Crystal & Space group & Case & Theory & Calculated E_gap [eV] & expt. \\
\hline
ScInAl2O6(10-10) surface & P-3m1, #164 & 11.2 Å film & PBEsol & 1.89 & - \\
stishovite (SiO2) & - & (110) facet, 12.0 Å film & HSE06@PBE & 5.89 & bulk SiO2 (P42/mnm): optical gap = 8.75 eV (single crystal, 290 K, optical absorption threshold) \\
MoSTe & - & free-standing 2D crystal & r2SCAN & 1.09 & - \\
RbO(100) surface & Immm, #71 & 4.2 Å film & r2SCAN & 1.43 & - \\